## Ti3MoAl2 in P-3m1, neutral Mo(Al), 54-atom supercell, referenced to the pure elements
DFT (PBEsol) results
ΔEf: 0.35 eV

## ZnTe in R-3m, two-dimensional (2D) nanosheet, 3L
HSE06+D3 results
IP: 5.58 eV
observed: ZnTe (cubic): ionisation energy 5.76 eV (298 K, photoelectric threshold)

## SrNiCuZn in R3m, Al(Zn), 1 out of 8
hybrid DFT (HSE06) results
density of states N(E) averaged over approximately EF ± 0.4 eV: 0.384 states/eV per atom

## PbTi2O5 (100) in Pmmn, 5.6 Å slab
hybrid DFT (HSE06) results
IP: 6.04 eV

## Au5In in P4/mmm, Ag substituting for Au (next to 9 Au and 1 In), 1 in 20
DFT (PBEsol) results
density of states N(E) averaged over approximately EF ± 0.4 eV: 0.331 states/eV per atom

## HfGe3Si2N8 in R3m, neutral v(Ge), 28-atom supercell, referenced to the pure elements
DFT (PBEsol) results
ΔEf: 4.25 eV

## Ta2MoRh9 in P4/mmm, neutral Mo(Ta), cell size N_atoms = 48
DFT (PBEsol) results
density of states N(E) averaged over approximately EF ± 0.4 eV: 0.654 states/eV per atom

## Ga4PAs3 in P-4m2
r²SCAN+D3(BJ) results
calculated widest gap in the density of states around EF: 1.382 eV
calculated gap between the highest occupied and lowest unoccupied levels: 1.382 eV
observed: Ga4PAs3 (alloy, F-43m): band gap 1.72 eV (film, photoluminescence)

## TaAu4 in C2/m
DFT (PBEsol) results
density of states N(E) averaged over approximately EF ± 0.4 eV: 0.655 states/eV per atom

## La3Co2Ga3 in C2/m
PBEsol+DMFT results
highest long-lived on-site d-electron moment in the paramagnetic (PM) phase: 0.127 Bohr magnetons
instantaneous d-shell moment (maximum over sites): 1.419 Bohr magnetons
quasiparticle mass renormalization: 1.154

## K2Li3Br5 in C2/m, neutral v(Br) (site 2 of 3), 30-atom supercell, referenced to the pure elements
SevenNet-l3i5 (machine-learned potential) results
ΔEf: 2.81 eV

## PtAu2 in I4/mmm, neutral Au interstitial, 27-atom cell
hybrid DFT (HSE06) results
remark: doubtful
density of states N(E) averaged over approximately EF ± 0.4 eV: 0.395 states/eV per atom

## Nb5S2 (110) in I4/mmm, 4.7 Å slab
r²SCAN+rVV10 results
surface formation energy: 1.84 J m⁻²

## SrY2Ag2Al7 in C2/m, neutral Y(Ag), cell size N_atoms = 36
hybrid DFT (HSE06) results
density of states N(E) averaged over approximately EF ± 0.4 eV: 0.330 states/eV per atom

## wolframite-type MgWO4 in P2/c, Br(O) (next to 1 W), 1 out of 16
DD-PBE0 results
calculated gap between the highest occupied and lowest unoccupied levels: 2.708 eV
total magnetization of the cell: 1 Bohr magnetons
largest local magnetic moment (spin contribution): 0.757 Bohr magnetons

## CrCoP in Pnma, (010) surface, 3.5 Å film
hybrid DFT (HSE06) results
remark: doubtful: it includes the strain energy of another functional's geometry
surface formation energy: 1.85 J m⁻²